{"formula": "CaCo2SiSb", "sg": "I4mm", "case": "+2.4% biaxial strain in the (001) plane, other dimensions held", "xc": "DFT-PBEsol", "remark": "without LO-TO splitting", "highest optical phonon frequency at Γ [cm⁻¹]": 369}
{"formula": "4H-Ag", "sg": "P63/mmc", "case": "-2.4% uniaxial strain along [11-20]", "xc": "EAM (force field)", "remark": "without LO-TO splitting", "highest optical phonon frequency at Γ [cm⁻¹]": 171}
{"formula": "VTa2Mo", "sg": "P4/mmm", "xc": "DFT-r2SCAN", "DOS near E_F (about ±0.2 eV) [states/eV per atom]": 1.198, "average band velocity magnitude at E_F [10⁵ m/s]": 4.677, "intraband plasma frequency ω_p (isotropic average) [eV]": 7.407, "ab-plane unscreened plasma frequency [eV]": 7.411, "Drude plasma frequency for light polarized along c [eV]": 7.398, "direction-averaged resistivity scaling figure of merit (ρ_0λ) [10⁻¹⁶ Ω m²]": 5.192}
{"formula": "L12 MnNi3", "xc": "DFT-r2SCAN", "unit-cell edge length a [Å]": 3.548, "mass per unit volume [g/cm^3]": 8.589, "average nearest-neighbor distance ⟨d_NN⟩ [Å]": 2.509, "minimum first-shell distance around Ni [Å]": 2.509, "longest center-to-vertex distance in the Ni coordination polyhedron [Å]": 2.509, "experiment": "a = 3.59 Å (295 K)"}
{"formula": "Sc2PbTiO6", "sg": "R3, no. 146", "case": "biaxial ε_∥ = +2.4%, (0001) plane", "xc": "DFT-r2SCAN", "static dielectric constant κ": 35.9}
{"formula": "MgCu5", "sg": "Cmmm", "xc": "MACE-MPA-0 (machine-learned potential)", "lowest zone-centre optic mode frequency (negative when imaginary) [cm⁻¹]": 126.5}
{"formula": "Ti2IrGe5", "sg": "C222, no. 21", "xc": "PET-OMat-S (machine-learned potential)", "remark": "without LO-TO splitting", "highest optical phonon frequency at Γ [cm⁻¹]": 274}
{"formula": "Re3SnS6Se2", "sg": "P3m1, no. 156", "xc": "HSE06+D3(BJ)", "atomic volume [Å³/atom]": 18.7}
{"formula": "Y3PtZn2", "sg": "P-3m1, no. 164", "xc": "PET-OMat-S (machine-learned potential)", "remark": "without LO-TO splitting", "highest optical phonon frequency at Γ [cm⁻¹]": 166}
{"formula": "Li2AcBSe2S2", "sg": "Fmm2, no. 42", "xc": "r²SCAN+D3(BJ)-ATM", "ΔE_f [eV/atom]": -1.49}
{"formula": "Ti2Ag", "sg": "I4/mmm", "case": "-1% uniaxial strain along [001]", "xc": "EAM (force field)", "lowest zone-centre optic mode frequency (negative when imaginary) [cm⁻¹]": 114.8}
{"formula": "BeCd2O3", "sg": "Imm2, no. 44", "xc": "WC", "calculated minimum direct band gap [eV]": 0.483}